DFT results

When GeSc$_2$Se$_2$Te$_2$ (space group I$\bar{4}$m2) (P = 4 GPa) is calculated with DFT-PBEsol, the volume is 24.0 Å3/atom. We ran SevenNet-0 (machine-learned potential) on ZrVN$_2$ (space group Pmmm) (+1.12% [001]/[010] shear strain) and found that its elastic strain energy is 0.186 meV per atom and its shear stress τ is 0.493 GPa. When ScBi$_2$GaO$_6$ (space group R3) (uniaxial strain ∥ [0001]: -0.5%) is calculated with DFT-PBEsol, the mean ε$_{trans}$ is 0.084 %. When Al$_4$P$_2$AsSb (space group Pmm2) (P = 4 GPa) is calculated with revTPSS, the volume is 22.0 Å3/atom. We ran DFT-PBEsol on K$_4$AgAuBi$_2$ (space group C2/m) (ε$_{biax}$ = +1% in the (100) plane) and found that its theoretical direct gap E$_g$,dir is 1.075 eV. When Cd$_4$Mn$_2$Se$_3$Te$_3$ (space group Pm) (ε$_{biax}$ = -3.6% in the (001) plane) is calculated with DFT-PBE, the unit-cell edge length a is 7.465 Å, the b-axis lattice constant is 4.323 Å, the unit cell dimension c is 11.23 Å, the ρ$_{calc}$ is 5.404 g/cm³, the average nearest-neighbour interatomic distance is 2.644 Å and the shortest Te–neighbor distance in the first coordination shell is 2.704 Å. We ran DFT-PBEsol on InGa$_6$As$_7$ (space group R3m) (P = 2 GPa) and found that its volume is 22.8 Å3/atom. When brookite TiO2 (space group Pbca) (-1.2% biaxial strain in the (001) plane) is calculated with rigid-ion Morse (force field), the volume is 10.6 Å3/atom. Experiment gives unstrained TiO2 (Pbca) a volume of 10.72 Å³/atom (diffraction). We ran DFT-PBE on Mn$_2$FeNi$_3$ (space group Pmmm) (uniaxial strain ∥ [100]: -3%, transverse dimensions constant) and found that its net spin moment is 1.01 μ_B/atom. When MgZn$_5$O$_6$ (space group P3m1) is calculated with WC (remark: doubtful: it includes the strain energy of another functional's geometry), the formation enthalpy is -1.65 eV/atom. We ran GFN1-xTB (tight binding) on zinc blende InP (ε$_{biax}$ = -4.5% in the (001) plane) and found that its lowest q = 0 optical phonon frequency ν$_{opt}$ (minus sign if imaginary) is 347.1 1/cm. When beta-tridymite SiO2 (space group P63/mmc) (-1.6% biaxial strain in the (10-10) plane) is calculated with PET-MAD-S 1.6 (machine-learned potential), the elastic strain energy is 6.156 meV per atom and the average in-plane stress (tensile positive) is -3.663 GPa. We ran PBEsol0 on LaBiSc₂O₆ (space group P3̄m1) and found that its theoretical band gap E$_g$ is 3.06 eV. When MnFePtNi$_5$ (space group P4/mmm) is calculated with BLYP, the net spin moment is 1.23 μ_B/atom. When demicheleite-(Cl) (BiSCl) (ε$_{biax}$ = -0.5% in the (001) plane) is calculated with PBE+D3(BJ), the theoretical band gap E$_g$ is 1.82 eV. As measured, unstrained BiSCl (Pnma) has a band gap of 1.89 eV (experimental value quoted from Springer Materials). When ZrTiGeSi$_3$ (space group C2) ((001) biaxial strain, ε$_∥$ = -3%, ε$_⊥$ = 0) is calculated with DFT-PBE, the average nearest-neighbour interatomic distance is 2.606 Å, the shortest Ti–neighbor distance in the first coordination shell is 2.631 Å and the maximum distance from Ti to its first-shell neighbors is 3.284 Å. We ran DFT-PBEsol on NaMoO2 (space group R-3m) (+1.5% biaxial strain in the (11-20) plane) and found that its volume is 10.4 Å3/atom. We ran DFT (LDA) on Ta$_5$N$_6$ (space group P6$_3$/mcm) (remark: doubtful: it includes the strain energy of another functional's geometry) and found that its formation enthalpy is -1.58 eV/atom. We ran DFT-PBE on MnGa4 (space group Im-3m) (-1.2% biaxial strain in the (001) plane) (remark: doubtful) and found that its density of electronic states g(E) within roughly 0.4 eV on either side of the Fermi level is 0.301 states/eV per atom. When BaLaBiCl$_8$ (space group C2) (uniaxial strain ∥ [010]: +2%) is calculated with PET-OMat-S+D3(BJ) (machine-learned potential), the elastic strain energy is 2.015 meV per atom and the σ$_{uniaxial}$ (tensile > 0) is 1.217 GPa. When Ge$_2$BiSbTe$_5$ (space group R3m) (ε$_{biax}$ = -0.8% in the (0001) plane) is calculated with DFT (LDA), the volume is 29.5 Å3/atom. When Cu$_2$ZnSnS$_4$ (space group I$\bar{4}$2m) (uniaxial strain ∥ [001]: +1%) is calculated with DFT-PBE, the volume is 20.5 Å3/atom. Measurements on unstrained Cu2ZnSnS4 (I-4) find a volume of 20.02 Å³/atom (293 K, diffraction). We ran DFT-PBE on cubic SrF$_2$ (space group Fm$\bar{3}$m) (ε$_{biax}$ = +1% in the (110) plane) and found that its volume is 16.9 Å3/atom. In the lab, unstrained SrF2 (Fm-3m) shows a volume of 16.26 Å³/atom (diffraction). We ran PET-OMat-S (machine-learned potential) on Zr5SnN6 (space group C2/m) and found that its modulus of rigidity (Hill average) is 88.09 GPa, its VRH Young's modulus is 228.8 GPa, its Voigt-Reuss-Hill Poisson ratio ν$_{VRH}$ is 0.298, its longitudinal sound velocity v$_l$ (polycrystalline) is 6.563 km s⁻¹, its v$_t$ (polycrystal) is 3.518 km s⁻¹ and its Θ$_D$ (elastic) is 499.9 K. When GeSi$_2$O$_6$ (space group C222) (uniaxial strain ∥ [001]: -2%) is calculated with rigid-ion Morse (force field), the volume is 14.8 Å3/atom. When InGa$_3$Te$_4$ (space group P3m1) is calculated with DFT (LDA), the elastic constant C$_{33}$ is 32.99 GPa and the elastic constant C$_{44}$ is 9.25 GPa. When WMoN$_2$ (space group P3m1) (+4.5% [1$\bar{1}$00]/[11$\bar{2}$0] shear strain) is calculated with PET-OMAD-S (machine-learned potential), the elastic strain energy is 10.40 meV per atom and the shear stress τ is 7.822 GPa. We ran DFT-PBEsol on HfVCSi (space group R3m) (at 20 GPa) and found that its unit-cell edge length a is 2.986 Å, its unit cell dimension c is 18.93 Å, its ρ$_{calc}$ is 9.186 g/cm³, its average nearest-neighbour interatomic distance is 2.174 Å, its shortest Si–neighbor distance in the first coordination shell is 2.510 Å and its maximum distance from Si to its first-shell neighbors is 2.986 Å. We ran SCAN on BaPbRu$_2$O$_6$ (space group Imm2) and found that its density of electronic states g(E) within roughly 0.2 eV on either side of the Fermi level is 0.246 states/eV per atom, its spin polarization near the Fermi level is -98.53 % and its maximum local spin moment is 1.352 μB. When GaAl$_2$BAs$_4$ (space group Cm) (uniaxial strain ∥ [100]: +1.6%) is calculated with GFN1-xTB (tight binding), the volume is 20.0 Å3/atom. When Y$_2$Se$_2$Te (space group I$\bar{4}$m2) is calculated with DFT-PBEsol, the formation enthalpy is -1.48 eV/atom. We ran DFT (r2SCAN) on Ni$_2$GeSi (space group Pmm2) (uniaxial strain ∥ [100]: +2%) and found that its density of electronic states g(E) within roughly 0.2 eV on either side of the Fermi level is 0.288 states/eV per atom and its average Fermi velocity is 6.192 10⁵ m/s.